DFT results

At the DFT (r2SCAN) level, gamma-caesium lead iodide (Pnma) ((001) biaxial strain, ε = +1%) shows a lowest q = 0 optical phonon frequency ν_opt (minus sign if imaginary) of 16.47 cm^-1.
According to PET-MAD-S 1.6 (machine-learned potential), Ta3Nb5Au2 (Amm2) (at 2 GPa) has a lowest q = 0 optical phonon frequency ν_opt (minus sign if imaginary) of 27.11 cm^-1.
According to DFT (LDA), Ga4NAs2P (P3m1) has a N(E) within ~0.2 eV of EF of 0.076 states/eV per atom.
According to PET-MAD-S 1.6+D3(BJ) (machine-learned potential), In2Al2PAs3 (P-4m2) ((110) biaxial strain, ε = +1%) has a ΔE vs. the undeformed cell of 1.434 meV atom⁻¹ and an average of the two in-plane principal stresses (tension taken as positive) of 0.909 GPa.
According to SCAN+rVV10, Rb4HIBr2 (P2/m) has an electron effective mass of 0.91 m_e.
According to PET-MAD-S 1.6 (machine-learned potential), GaAl5 (P-3m1) has a mean atomic volume of 16.1 Å^3/atom.
At the DFT (PBEsol) level, Ge3Si2C (P3m1) ((10-10) biaxial strain, ε = -0.5%) (remark: without LO-TO splitting) shows a highest optical phonon frequency at Γ of 745 cm^-1.
As measured, unstrained CdGeP2 (I-42d) has a band gap of 1.8 eV. At the hybrid DFT (HSE06) level, chalcopyrite cadmium germanium diphosphide (I-42d) ((001) biaxial strain, ε = +0.5%) shows a computed lowest direct band-gap energy E_dir of 1.626 eV, a ΔE vs. the undeformed cell of 0.356 meV atom⁻¹ and an average of the two in-plane principal stresses (tension taken as positive) of 0.505 GPa.
According to PET-MAD-S 1.6 (machine-learned potential), Ba4SrAu2S7O (Cm) (+1.5% biaxial strain in the (100) plane) has a mean atomic volume of 26.8 Å^3/atom.
At the r2SCAN+D3(BJ)-ATM level, CsCu4P3 (R-3m) shows a ΔEf of -0.15 eV per atom.
At the PET-MAD-S 1.6 (machine-learned potential) level, Fr2LuAgI6 (Fm-3m) shows a ΔEf of -1.53 eV per atom.
At the DFT (PBEsol) level, AuBPAs (Pmm2) (remark: without LO-TO splitting) shows a highest optical phonon frequency at Γ of 751 cm^-1.
At the DFT (PBEsol) level, CsRb2Ir3Se6 (Cm) (remark: doubtful) shows a mh* (harmonic average over directions) of 0.837 m_e.
According to DFT (LDA), Ag2AuCu5 (Cmmm) has a N(E) within ~0.4 eV of EF of 0.295 states/eV per atom.
At the DFT (PBEsol) level, SiC (Imm2) (+3% biaxial strain in the (001) plane) shows a lowest q = 0 optical phonon frequency ν_opt (minus sign if imaginary) of 308.4 cm^-1.
According to DFT (r2SCAN), Cs2SrRuO6 (Fm-3m) has an electron effective mass of 0.88 m_e.
At the r2SCAN+rVV10 level, Li2Bi2O2SSe (P4mm) shows a volumetric mass density of 7.075 g cm⁻³, an avg. NN distance rNN of 2.379 Å, a unit-cell edge length a of 3.925 Å, a cell parameter along the c axis of 8.757 Å and an average nearest-neighbor distance at the 8-coordinate Li site of 2.623 Å.
As measured, unstrained Al0.25Ga0.25In0.5P (alloy, F-43m) has a band gap of 2.25 eV (disordered alloy, at direct-indirect crossover composition). At the evGW0@r2SCAN level, In2GaAlP4 (Pmm2) (in the unit cell of In2GaAlAs4) shows a computed VBM–CBM gap of 1.43 eV.
In the lab, CdS (F-43m) shows a volume of 24.81 Å³/atom (diffraction). According to hybrid DFT (HSE06), zinc-blende cadmium(II) sulfide has a mean atomic volume of 25.5 Å^3/atom.
According to hybrid DFT (HSE06), Nb2W5 (R-3m) has a computed VBM–CBM gap of 0.00 eV.
At the r2SCAN+D3(BJ) level, CsMgAgSe2 (Cmme) shows a lowest q = 0 optical phonon frequency ν_opt (minus sign if imaginary) of 22.58 cm^-1, an average ε∞ of 4.569 and a direction-averaged n(0) of 2.138.
At the r2SCAN+D3(BJ) level, Na2PdH6 (Fm-3m) (under uniaxial strain of +1% in the [001] direction) shows a computed VBM–CBM gap of 3.12 eV.
At the DFT (LDA) level, MgAuGa (F-43m) shows a lowest q = 0 optical phonon frequency ν_opt (minus sign if imaginary) of 139.2 cm^-1.
According to SCAN+rVV10, CdZn2SeTe2 (P2) (remark: doubtful) has a mh* (harmonic average over directions) of 0.313 m_e.